Simulation summary

We ran r²SCAN on orthorhombic SrMgPdSnGe (C222₁, #20) and found that its crystallographic density Dx is 5.916 g/cm3, its mean nearest-neighbour distance is 2.797 Å, its lattice parameter along the a axis is 6.411 Å, its b lattice parameter is 11.48 Å, its c-axis length is 6.248 Å and its avg. distance from Ge to its 5 NNs is 2.648 Å.
When trigonal Ga₇AlN₄P₄ (P3m1, #156) is calculated with PET-OMat-S (machine-learned potential) (remark: without LO-TO splitting), the top zone-centre optical mode is 614 cm⁻¹.
When monoclinic Sr₂SiSe₅ (Cm, #8) (on the lattice of Ba2SiSe5) is calculated with PBEsol, the lowest zone-centre optic mode frequency (negative when imaginary) is 26.61 cm⁻¹.
When TiGeO4 (I-4m2) (-3.6% biaxial strain in the (110) plane) is calculated with HSE06 (remark: without LO-TO splitting), the top zone-centre optical mode is 795 cm⁻¹.
We ran r²SCAN on orthorhombic CdZn₃SeTeS₂ (Pmm2, #25) and found that its effective mass of electrons is 0.15 mₑ.
When scheelite-type scandium vanadate (+1.5% biaxial strain in the (001) plane) is calculated with PBEsol (remark: without LO-TO splitting), the top zone-centre optical mode is 808 cm⁻¹. In the lab, unstrained ScVO4 (I41/a) shows a highest zone-centre phonon of 826.1 cm⁻¹ (powder, Raman).
We ran HISS+SOC on tetragonal Co₂HfSi₂ (I4/mmm, #139) and found that its calculated VBM–CBM gap is 0.00 eV.
When BaAgGaSn2 (I-4m2) is calculated with PBEsol (remark: without LO-TO splitting), the top zone-centre optical mode is 165 cm⁻¹.
When tetragonal Ba₂MgS₂Cl₂ (I4/mmm, #139) is calculated with PBEsol, the heat of formation is -2.13 eV/atom.
When trigonal Ca₃Ga₃Ge₂SbO₁₄ (P321, #150) is calculated with SG4, the calculated VBM–CBM gap is 3.21 eV.
When orthorhombic SrNiGeZn₂ (Cmcm, #63) is calculated with r2SCAN+rVV10, the heat of formation is -0.33 eV/atom.
When ZnTlAlSeTe3 (P1) is calculated with HSE12, the transverse acoustic velocity vT in polycrystalline form is 1.772 km s⁻¹ and the ΘD (elastic) is 186.2 K.
When cubic SrYIr₄ (F4̄3m, #216) is calculated with r²SCAN, the mean atomic volume is 18.4 Å3/atom.
We ran PET-OMAD-S (machine-learned potential) on monoclinic MgCdHgSe₃ (Cm, #8) and found that its mean atomic volume is 27.6 Å3/atom.
We ran r²SCAN on monoclinic Ru₂RhNi (P2/m, #10) and found that its mean atomic volume is 12.9 Å3/atom.
When orthorhombic Mg₃SSe₂ (Immm, #71) (at 10 GPa) is calculated with HSE06, the calculated VBM–CBM gap is 3.12 eV.
When rhombohedral Pb₂In₂STe₄ (R3m, #160) is calculated with r2SCAN+rVV10 (remark: without LO-TO splitting), the top zone-centre optical mode is 212 cm⁻¹.
When KLaO2 (P63/mmc) is calculated with MACE-MPA-0 (machine-learned potential), the lowest zone-centre optic mode frequency (negative when imaginary) is 35.01 cm⁻¹.
When Cs2LiBiCl6 (Fm-3m) is calculated with B1WC (remark: without LO-TO splitting), the top zone-centre optical mode is 279 cm⁻¹.
We ran DSH on layered hexagonal MgMoN₂ and found that its calculated VBM–CBM gap is 1.30 eV.
When monoclinic magnesium molybdate (C2/c, #15) is calculated with HSE06, the calculated VBM–CBM gap is 4.30 eV. Experiment gives MgMoO4 (C2/m) an optical gap of 4.97 eV (the energy at which the edge's Urbach tails converge, from 100 to 500 K, by optical absorption, on a single crystal).
When A15 V3Ir (Pm-3n) (+1.5% uniaxial strain along [001]) is calculated with SevenNet-0 (machine-learned potential), the lowest zone-centre optic mode frequency (negative when imaginary) is 91.39 cm⁻¹.
When tetragonal La₂Pd₂PBiO₂ (P4mm, #99) (at 10 GPa) is calculated with HSE06, the mean atomic volume is 17.7 Å3/atom.
When rhombohedral SrBi₂ZrO₆ (R3, #146) is calculated with SevenNet-0 (machine-learned potential) (remark: without LO-TO splitting), the top zone-centre optical mode is 585 cm⁻¹.